r2SCAN meta-GGA gives spinel CdIn₂S₄ an electronic contribution to the dielectric constant of 6.31. When it is measured, the electronic permittivity is 6.5. HSE06 hybrid DFT predicts that Cu₂ZnSiS₄ (space group Pmn2₁) has an a-axis length of 7.358 Å, a cell length b of 6.480 Å and a c-axis length of 6.151 Å. When Cu2ZnSiS4 (Pmn21) is measured, a = 7.437, b = 6.4, c = 6.139 Å (single crystal, 296 K, single-crystal X-ray diffraction, on the paper's own axes). MACE-MPA-0 (a learned potential that was trained on PBE), at its own relaxed structure and not DFT's gives alpha-Na₂B₄O₇ (space group P1̄) an enthalpy of formation of -2.3 eV per atom. Experiment gives it a formation enthalpy of -777.7 kcal/mol (298 K, crystalline). SCAN gives NaB₃O₅ (space group P2₁/c) an enthalpy of formation of -2.6 eV per atom. In experiments on it, the formation enthalpy is -2299.1 kJ/mol (monoclinic, 298 K). BLYP, Reuss's bound, as under hydrostatic pressure gives WB₄ (space group P6₃/mmc) a K0 of 262 GPa. In the lab, WB4 (hexagonal hP10, P63/mmc) shows a bulk modulus of 262.5 GPa (single crystal, 295 K, single-crystal X-ray diffraction under pressure to 54 GPa). HSE06+D3 predicts that Y3Ga5O12 (space group Ia-3d) has a Debye temperature of 588 K. Experiment gives it a Debye temperature of 584 K (garnet, single crystal, from elastic constants, from measured elastic constants, Brillouin scattering). HSE06 with spin-orbit coupling gives cotunnite-type SnCl₂ (space group Pnma) (r2SCAN+rVV10 optimized structure) a calculated smallest direct gap of 4.10 eV. Experiment gives SnCl2 (Pnma) a band gap of 3.9 eV (300 K, diffuse reflectance). r²SCAN0 predicts that rutile (TiO₂) has an isotropic modulus of rigidity of 133 GPa, an isotropic modulus of elasticity E of 341 GPa, an effective isotropic Poisson ratio of 0.280, an elastic tensor component C11 of 324 GPa, an elastic tensor component C12 of 216 GPa and an elastic tensor component C13 of 182 GPa. Experimentally, it has a shear modulus of 115 GPa (rutile), a Young's modulus of 283 GPa (rutile, ceramic), a Poisson's ratio of 0.278 (rutile), a C11 of 273 GPa (rutile, single crystal, 293 K), a C12 of 176 GPa (rutile, single crystal, 293 K) and a C13 of 149.57 GPa (rutile, single crystal, 298 K). DFT (PBE) predicts that hexagonal YAlO3 (space group P63/mmc) has a V/N of 12 Å^3/atom. In experiments on it, the volume is 12.34 Å³/atom (diffraction). PBE+U gives trirutile CoTa₂O₆ an enthalpy of formation of -2.8 eV per atom. mBJ gives K2CuGa3Se6 (space group C2/c) (on the r2SCAN+rVV10 structure) a calculated bandgap energy of 2.0 eV. PBE+D3 predicts that CsCl-type TlI (space group Pm3̄m) has a V/N of 37 Å^3/atom. When it is measured, the volume is 36.99 Å³/atom (diffraction).